- Ag5SbS4 in C2/m, uniaxially strained by +2% along [100]: r2SCAN cell volume per atom 20.2 Å³ per atom; vs experimental value: unstrained Ag5SbS4 (Cmc21): volume 21.06 Å³/atom (diffraction)